Computed values

At the DFT-r2SCAN level, CoNiSnSi (cobalt nickel tin silicide) (space group P4mm, no. 99) ((001) biaxial strain, ε = -1%) (remark: doubtful) shows an average DOS within approximately ±0.2 eV of the Fermi level of 0.517 states/eV per atom.
According to DFT-PBEsol, silicon dioxide (SiO₂) (space group C222₁, no. 20) ((001) biaxial strain, ε = -2%) has a cell volume per atom of 13.0 A^3/atom. Experimentally, unstrained SiO2 (C2221) has a volume of 15.08 Å³/atom (diffraction).
According to DFT-PBE, cubic CsHgCl3 (space group Pm-3m) (-1.5% uniaxial strain along [110]) has a lowest zone-center optical phonon frequency (negative if imaginary) of 34.17 1/cm.
According to r2SCAN+SOC, ordered Hf₀.₇₅Ti₀.₂₅O₂ (space group P4̄m2, no. 115) has a cell volume per atom of 10.8 A^3/atom.
At the DFT-PBEsol level, D019 Mg₀.₂₅Cd₀.₇₅ (space group P6₃/mmc, no. 194) shows a density of states at the Fermi level of 0.315 states/eV per atom.
According to r2SCAN+D3(BJ), Sb2Te3 (space group R-3m) (+2% biaxial strain in the (0001) plane, other dimensions held) has a calculated band gap of 0.31 eV. As measured, unstrained Sb2Te3 (layered quintuple-layer structure, R-3m) has a band gap of 0.2 eV (scanning tunneling spectroscopy).
At the r2SCAN+D3(BJ) level, LaLuAl₂O₆ (lanthanum lutetium aluminum oxide) (space group I4̄2m, no. 121) shows a hole conductivity effective mass (directional harmonic mean) of 1.136 mₑ.
At the PBEsol+D3(BJ) level, NaInH₄ (sodium indium hydride) (space group R3̄m, no. 166) shows an average DOS within approximately ±0.2 eV of the Fermi level of 0.111 states/eV per atom.
According to PET-OMat-S+D3(BJ) (machine-learned potential), Al5PAs4 (space group I-4) (-4.5% biaxial strain in the (001) plane) has a cell volume per atom of 21.2 A^3/atom.
According to rev-vdW-DF2, WReSe₃Te (space group P3m1, no. 156) has a formation energy of -0.17 eV/atom.
According to MACE-MPA-0 (machine-learned potential), Ba₂SnPbO₆ (barium tin lead oxide) (space group P4/mmm, no. 123) (under an applied pressure of 5 GPa) has a cell volume per atom of 15.0 A^3/atom.
According to DFT-PBEsol, HgGeSb₂ (space group R3m, no. 160) ([0001] axis strained by +1.6%, remaining dimensions unchanged) has an average nearest-neighbor distance of 2.701 Å, a distance from antimony to the closest atom in its first coordination shell of 2.644 Å and a longest Sb bond length in the first coordination shell of 2.839 Å.